| crystal | symmetry | case | theory | result | experiment |
|---|---|---|---|---|---|
| Ti₃FeSi₄ | R3 | - | PET-OMat-S (machine-learned potential) | volume 14 Å³/atom | - |
| Ga7Te10 | R32 | - | GGA-PBE | lattice constant a 14.71 Å; lattice constant c 18.16 Å; density 5.163 g/cm³; mean distance to the nearest neighbour 2.634 Å; shortest distance from Te to its first shell of neighbours 2.588 Å; longest distance from Te to its first shell of neighbours 2.713 Å | a = 14.323, c = 17.855 Å (diffraction) |
| γ-GaSe | R3m | +1% biaxial strain in the (0001) plane | r²SCAN | hole mass (harmonic mean over directions) 0.293 m_e | GaSe (phase not stated): hole mass 0.5 m_e (density-of-states, approximate value, p-type, Hall constant) |
| TaVWC₂ | R3m | on the lattice of HfVWC2 | GGA-PBEsol | mean distance to the nearest neighbour 2.132 Å; mean distance from the Ta site to its 3 nearest neighbours 2.156 Å | - |